Simulation summary

1. LaYAl2O6 in Imm2: PBE0@PBE computed min. direct gap 6.803 eV
2. laffittite (HgAgAsS3), +1% (001) biaxial strain: HSE06@PBE computed min. direct gap 2.216 eV [measured: unstrained HgAgAsS3 (Cc): optical gap = 1.9 eV (at an unstated temperature)]
3. HfGeSiS6 in P2, no. 3: DFT (PBE) computed min. direct gap 1.526 eV
4. CdI2, 2D sheet: DFT-LDA computed min. direct gap 2.639 eV
5. CdSe, 2D sheet: HSEsol computed min. direct gap 2.111 eV
6. AlInO3 in R32, no. 155, in the unit cell of InGaO3: DFT-LDA computed min. direct gap 2.364 eV
7. GaAl7N8 in P4/mmm: HSE06@PBE computed min. direct gap 4.605 eV
8. β-NaFeO2-type ZnGeN2: r2SCAN meta-GGA computed min. direct gap 2.041 eV [measured: band gap = 3.3 eV (approximate value)]
9. Mo2W2S7Se in Cm, no. 8: GFN1-xTB (tight binding) computed min. direct gap 1.811 eV
10. BiKF4 in Cmmm, no. 65, in the unit cell of AgBiF4: r2SCAN meta-GGA computed min. direct gap 4.195 eV
11. Cd2PI in P3m1, no. 156: r2SCAN meta-GGA computed min. direct gap 0.427 eV
12. BePb2S2Se in P3m1, no. 156: HSEsol computed min. direct gap 1.482 eV